Calculations on cubic Ti2Yb2O7 (No. 227) with HSE06+D3 yield an elastic modulus C33 of 396 GPa, an elastic modulus C44 of 113 GPa and an elastic modulus C66 of 113 GPa.
As measured, YLiF4 (I41/a) has a bulk modulus of 81 GPa. Calculations on YLF (YLiF4) with revPBE yield a bulk elastic modulus of 70 GPa.
Calculations on orthorhombic ZnTm2BaO5 (No. 62) with DFT (PBE) (remark: of the electrons alone, at long wavelengths) yield a n of 2.12 and a birefringence of 0.0200.
With SCAN, we obtain for orthorhombic PdI2O6 (No. 61) a calculated E_g (direct) of 1.61 eV.
In the lab, TiB2 (P6/mmm) shows a C33 of 454.5 GPa (single crystal, 300 K, rectangular parallelepiped resonance), a C44 of 250 GPa (hexagonal, single crystal, 298 K) and a C66 of 302.7 GPa (resonant ultrasound spectroscopy). With HSE06+D3, we obtain for AlB2-type TiB2 (No. 191) an elastic modulus C33 of 531 GPa, an elastic modulus C44 of 312 GPa and an elastic modulus C66 of 344 GPa.
Experiment gives KF (Fm-3m) a zone-centre TO phonon of 191.1 cm⁻¹. With HSEsol, we obtain for KF (Fm-3m) a ν_TO(Γ) of 187 cm^-1.
In experiments on Sn2Pd (I41/acd), the formation enthalpy is -150 kJ/mol (at 300 K, by direct drop calorimetry). Calculations on α-Sn2Pd with HSEsol yield an E_f of -0.47 eV atom⁻¹.
In experiments on ZrSi2 (Cmcm), a = 3.706, b = 14.735, c = 3.672 Å (diffraction, on the paper's own axes). With OFR2, we obtain for orthorhombic ZrSi2 (No. 63) a lattice parameter a of 3.680 Å, a b-axis lattice constant of 14.824 Å and a length of lattice vector c of 3.659 Å.
With PBE+D3, we obtain for pyrophanite (MnTiO3) (R-3) (remark: D3 may have made this false) a maximum phonon frequency at Γ with the non-analytical term correction of 664 cm^-1.
In experiments on SmCsGeSe4 (P212121), the volume is 31.04 Å³/atom (298 K, diffraction). With revPBE, we obtain for orthorhombic SmCsGeSe4 (No. 19) a V/N of 35.1 Å3/atom.
As measured, ZnCs2Ge3Se8 (P212121) has a band gap of 2.31 eV (orthorhombic). With G0W0 and the Bethe-Salpeter equation, for the lowest exciton, which may be dark or indirect, we obtain for orthorhombic ZnCs2Ge3Se8 (No. 19) (based on the r²SCAN-rVV10 crystal structure) a calculated optical energy gap of 2.58 eV.
Measurements on Zn2MoO7Se (P21) find a volume of 13.87 Å³/atom (293 K, diffraction). With r2SCAN+D4, we obtain for monoclinic Zn2MoO7Se (No. 4) a V/N of 13.6 Å3/atom.
Measurements on CrB (Cmcm) find a formation enthalpy of -75.31 kJ/mol, or -0.3903 eV/atom (298 K). With vdW-DF-cx, we obtain for orthorhombic CrB (No. 63) an E_f of -0.55 eV atom⁻¹.
With optB88-vdW, we obtain for U3Si (I4/mcm) a net spin moment of 0.00 μB/atom.
As measured, TiOCl (Pmmn) has a band gap of 2.0 eV (orthorhombic FeOCl type, optical spectroscopy). With B3LYP, we obtain for orthorhombic TiOCl (No. 59) (remark: it relaxed far from the starting structure) a calculated E_g (direct) of 2.62 eV.
With HISS, we obtain for cubic DyAs (No. 225) (geometry optimized with r2SCAN) (remark: 4f levels left out) a calculated bandgap energy of 0.00 eV.